{"compound": "WSeTe", "system": "sheet, +1% biaxial strain in its plane", "method": "WC", "hole mass (harmonic mean over directions) [m_e]": 0.518}
{"compound": "hexagonal IrRhPt6", "space_group": "No. 187", "system": "biaxially strained by -3.6% in the (0001) plane", "method": "PBEsol", "density of states within about 0.2 eV of the Fermi level [states/eV per atom]": 1.527, "energy relative to the unstrained cell [meV/atom]": 71.84, "mean in-plane stress, positive in tension [GPa]": -24.33}
{"compound": "Sb2Se3", "system": "free-standing 2D crystal, with the lattice vectors of Sb2S3", "method": "LDA", "ionization energy [eV]": 5.1}
{"compound": "ferroelectric LiNbO3", "space_group": "No. 161", "system": "uniaxial [11-20] strain of +2.4%, laterally clamped", "method": "HSE06", "calculated band gap [eV]": 4.8, "experiment": "unstrained LiNbO3 (R3c): band gap = 4.0 eV (approximate value)"}
{"compound": "1T-PtSe2", "space_group": "No. 164", "method": "TPSS", "density of states within about 0.2 eV of the Fermi level [states/eV per atom]": 0.236}
{"compound": "Pd3P2S8", "space_group": "P-3m1", "system": "-1.5% biaxial strain in the (0001) plane", "method": "LDA", "calculated band gap [eV]": 1.3, "experiment": "unstrained Pd3P2S8 (P-3m1): band gap = 2.2 eV"}
{"compound": "hexagonal LaGaGe", "space_group": "No. 187", "method": "PBEsol", "mean Fermi velocity [10⁵ m/s]": 4.485}
{"compound": "monoclinic Pb3Pt2S4Se", "space_group": "No. 8", "method": "PW91", "remark": "doubtful: it includes the strain energy of another functional's geometry", "energy of formation [eV/atom]": -0.3}
{"compound": "L12 Fe3Ni", "method": "PBEsol", "net moment [μB/atom]": 1.5}
{"compound": "monoclinic CoPdGeSi", "space_group": "No. 6", "method": "PET-OMat-S (machine-learned potential)", "lowest optical phonon at the zone centre (negative if imaginary) [cm⁻¹]": 107.6}
{"compound": "trigonal PbSi4C4Sn", "space_group": "No. 156", "system": "biaxially strained by +2.4% in the (0001) plane", "method": "PBEsol", "density of states within about 0.2 eV of the Fermi level [states/eV per atom]": 0.192}
{"compound": "Ta2Se3S", "system": "free-standing 2D crystal", "method": "PBE", "remark": "doubtful", "work function [eV]": 5.5}
{"compound": "rhombohedral GeSiC2", "space_group": "No. 160", "method": "HSE06@PBE", "calculated band gap [eV]": 2.3}
{"compound": "Li4Tl2CTe", "space_group": "R-3m", "method": "PBE", "density [g/cm³]": 6.033, "mean distance to the nearest neighbour [Å]": 2.736, "lattice constant a [Å]": 4.465, "lattice constant c [Å]": 27.55, "mean distance from the Te site to its 8 nearest neighbours [Å]": 2.790}
{"compound": "rhombohedral Sc2InAlO6", "space_group": "No. 146", "method": "HSE03", "calculated band gap [eV]": 4.8}
{"compound": "Sr2CuO2I2", "space_group": "I4/mmm", "method": "PBEsol", "remark": "doubtful", "density of states within about 0.2 eV of the Fermi level [states/eV per atom]": 0.153}
{"compound": "rhombohedral MoSTe", "space_group": "No. 160", "system": "biaxially strained by +2.4% in the (0001) plane", "method": "rev-vdW-DF2", "lowest optical phonon at the zone centre (negative if imaginary) [cm⁻¹]": 157.8}
{"compound": "rhombohedral NaBa3VO6", "space_group": "No. 167", "method": "PBE+U", "net moment [μB/atom]": 0.0}
{"compound": "Hf2ZrNbN4", "space_group": "P2/m", "method": "r2SCAN", "remark": "doubtful: it includes the strain energy of another functional's geometry", "energy of formation [eV/atom]": -1.8}
{"compound": "tetragonal GeSb2Te4", "space_group": "No. 119", "system": "at a pressure of 1 GPa", "method": "PBEsol", "lattice constant a [Å]": 5.981, "lattice constant c [Å]": 11.78, "density [g/cm³]": 6.516, "mean distance to the nearest neighbour [Å]": 2.946, "shortest distance from Sb to its first shell of neighbours [Å]": 2.991, "longest distance from Sb to its first shell of neighbours [Å]": 3.040, "experiment": "GeSb2Te4 (stable, layered, R-3m) at ambient pressure: density = 6.467 g/cm³ (calculated from lattice parameters)"}
{"compound": "trigonal InGa3Al2N6", "space_group": "No. 156", "method": "PET-OMAD-S (machine-learned potential)", "elastic constant C44 [GPa]": 75.67}
{"compound": "rhombohedral Li2TaPO6", "space_group": "No. 146", "method": "PW91", "hole mass (harmonic mean over directions) [m_e]": 2.266}
{"compound": "monoclinic Lu4PO4Cl", "space_group": "No. 12", "method": "SevenNet-0 (machine-learned potential)", "lowest optical phonon at the zone centre (negative if imaginary) [cm⁻¹]": -50.27}
{"compound": "rhombohedral K2ClBr", "space_group": "No. 166", "system": "uniaxial [11-20] strain of +3%, laterally clamped", "method": "PBE", "remark": "without LO-TO splitting", "top optical phonon [cm-1]": 137}
{"compound": "Ba2BiNbO6", "space_group": "P4/mmm", "method": "PBE", "density of states within about 0.2 eV of the Fermi level [states/eV per atom]": 0.105}
{"compound": "rhombohedral AgNaCl2", "space_group": "No. 166", "method": "PET-OMat-S (machine-learned potential)", "remark": "without LO-TO splitting", "top optical phonon [cm-1]": 181}
{"compound": "monoclinic ZrTi3Si4", "space_group": "No. 6", "method": "PET-MAD-S 1.6 (machine-learned potential)", "remark": "without LO-TO splitting", "top optical phonon [cm-1]": 437}
{"compound": "tetragonal MnFePt2", "space_group": "No. 119", "system": "uniaxial [001] strain of -1.5%, laterally clamped", "method": "r2SCAN+rVV10", "density of states within about 0.2 eV of the Fermi level [states/eV per atom]": 0.494, "mean Fermi velocity [10⁵ m/s]": 4.358, "spin polarisation near the Fermi level [%]": 42.55, "largest spin moment on one atom [μB]": 3.887}
{"compound": "monoclinic In2GaAl3P6", "space_group": "No. 8", "method": "PET-MAD-S 1.6 (machine-learned potential)", "remark": "without LO-TO splitting", "top optical phonon [cm-1]": 429}
{"compound": "tetragonal ErNbO4", "space_group": "No. 119", "method": "PBEsol+U", "net moment [μB/atom]": 0.5}
{"compound": "orthorhombic Sr3Co2O5", "space_group": "No. 71", "method": "r2SCAN", "calculated gap between filled and empty bands at the mesh's k-points, which can be wider than the band gap (0 if under 0.1 eV) [eV]": 0.94}
{"compound": "ZrSSe", "system": "free-standing 2D crystal", "method": "PBEsol", "ionization energy [eV]": 5.8}